r²SCAN+rVV10 predicts that Bi2Eu2RbCs in P4mm has a saturation magnetisation μ_0M_s of 0.59 T.

r²SCAN+rVV10 predicts that CuRbCl3 in P63/mmc has a saturation magnetisation μ_0M_s of 0.098 T and a spin polarization ratio at the Fermi level of -100 %.

r²SCAN+rVV10 predicts that C14H18CoN12O8 in P-1 has a saturation magnetisation μ_0M_s of 0.067 T.

r²SCAN gives WNpCsO6 in Imma a saturation magnetisation μ_0M_s of 0.15 T.

r²SCAN+U predicts that Fe4MnSr5O10 in Fmmm has a saturation magnetisation μ_0M_s of 0.17 T.

r²SCAN gives In2Y5Ge in I4/mcm a saturation magnetisation μ_0M_s of 0.051 T and a spin polarization ratio at the Fermi level of 59 %.

r²SCAN+U gives NiLi4SeO6 in C2 a saturation magnetisation μ_0M_s of 0.23 T.

r²SCAN+rVV10 gives Pu2LaI6 in C2/m a saturation magnetisation μ_0M_s of 0.40 T and a spin polarization ratio at the Fermi level of 86 %.

r²SCAN predicts that Cu3MnTi4 in P4/mmm has a saturation magnetisation μ_0M_s of 0.28 T and a spin polarization ratio at the Fermi level of 4 %.

r²SCAN+U+rVV10 gives FeBiCsCl6 in C2 a saturation magnetisation μ_0M_s of 0.15 T.

r²SCAN predicts that Cu4Ti3Ge4 in Immm has a saturation magnetisation μ_0M_s of 0.11 T and a spin polarization ratio at the Fermi level of -11 %.

r²SCAN+rVV10 predicts that Al5La10Br4 in I4/mcm has a saturation magnetisation μ_0M_s of 0.001 T and a spin polarization ratio at the Fermi level of -8 %.

r²SCAN predicts that InZr3Sc6 in P21/m has a saturation magnetisation μ_0M_s of 0.005 T and a spin polarization ratio at the Fermi level of -17 %.

r²SCAN predicts that Pt3Pd12Mg in P4/mmm has a saturation magnetisation μ_0M_s of 0.18 T and a spin polarization ratio at the Fermi level of -33 %.

r²SCAN predicts that PdMnSc2 in P4/mmm has a saturation magnetisation μ_0M_s of 0.52 T and a spin polarization ratio at the Fermi level of -20 %.

r²SCAN+rVV10 gives La6NiBi2 in P-62m a saturation magnetisation μ_0M_s of 0.046 T and a spin polarization ratio at the Fermi level of -8 %.

r²SCAN predicts that CaLa3Zn4 in P4/mmm has a saturation magnetisation μ_0M_s of 0.012 T and a spin polarization ratio at the Fermi level of -4 %.

r²SCAN gives B2 HgLa a saturation magnetisation μ_0M_s of 0.075 T and a spin polarization ratio at the Fermi level of 41 %.

r²SCAN predicts that Ba14SrPt in Amm2 has a saturation magnetisation μ_0M_s of 0.004 T and a spin polarization ratio at the Fermi level of 2 %.

r²SCAN+U gives CuKAsO4 in I-4 a saturation magnetisation μ_0M_s of 0.10 T.

r²SCAN gives Mn3Te4 in C2/m a saturation magnetisation μ_0M_s of 0.82 T and a spin polarization ratio at the Fermi level of 99 %.

r²SCAN gives RhSrTeO6 in P312 a saturation magnetisation μ_0M_s of 0.092 T.

r²SCAN+U predicts that pyrochlore Mn2Lu2O7 has a saturation magnetisation μ_0M_s of 0.59 T. Experiment gives it a saturation moment per atom of 0.4727 μB (powder, 5 K, magnetization versus field).

r²SCAN predicts that CrAg2Se2F in Pmmn has a saturation magnetisation μ_0M_s of 0.32 T.

r²SCAN predicts that In3Sc5Ca in P63/mcm has a saturation magnetisation μ_0M_s of 0.099 T and a spin polarization ratio at the Fermi level of 75 %.

r²SCAN gives Rb2KC2O6 in C2/m a saturation magnetisation μ_0M_s of 0.063 T and a spin polarization ratio at the Fermi level of -100 %.

r²SCAN+U predicts that UGaLiCl6 in P-31c has a saturation magnetisation μ_0M_s of 0.091 T.

r²SCAN+rVV10 gives Y6Te3Se2 in R-3m a saturation magnetisation μ_0M_s of 0.012 T and a spin polarization ratio at the Fermi level of 21 %.

r²SCAN gives FeLuKS3 in Cm a saturation magnetisation μ_0M_s of 0.079 T.

r²SCAN gives Zr2YbF11 in Ibam a saturation magnetisation μ_0M_s of 0.058 T.

r²SCAN+U gives Li2WP2O8 in P21/c a saturation magnetisation μ_0M_s of 0.15 T.

r²SCAN+rVV10 gives CuPuCl6 in C2/m a saturation magnetisation μ_0M_s of 0.17 T.